First-principles data

Sc4Pd5In (P4/mmm) was studied in DFT-r2SCAN, where its calculated Eg equals 0.00 eV. Experiment gives InAs (F-43m) a volume of 27.79 Å³/atom (diffraction). NaCl-type InAs was studied in HSEsol, where its volume equals 22.2 Å3/atom. Within r²SCAN+rVV10, CaSnBr4 (C2/m) is found to have a reciprocal of the direction-averaged inverse hole effective mass of 0.751 m_e, a Hill-averaged shear modulus GH of 8.40 GPa, an isotropic Young's modulus in the Voigt–Reuss–Hill (VRH) scheme of 21.53 GPa and a Hill-averaged Poisson ratio of 0.282. Within HSE06+D3(BJ), C12H10Cl2CdN2O4 (P-1) is found to have a calculated Eg of 3.87 eV. Ni6AlGaSi4 (P6/mmm) was studied in DFT-HSE06 (remark: without LO-TO splitting), where its highest-frequency Γ mode without LO–TO splitting equals 454 cm-1. Within DFT-PBEsol, Cu2NiSn (P4/mmm) is found to have a Debye temperature from elastic wave velocities of 335.5 K. Within DFT-PBEsol, Fe6GaGe (P-6m2) ((0001) biaxial strain, ε = -3%) (remark: doubtful: two programs disagree under PBEsol) is found to have an Im(ñ) at 589 nm of 4.001 and an Im(ñ) at 193 nm of 2.107. Within PET-OMAD-S (machine-learned potential), ScIn2Al2Sb5 (R3m) (remark: without LO-TO splitting) is found to have a highest-frequency Γ mode without LO–TO splitting of 310 cm-1.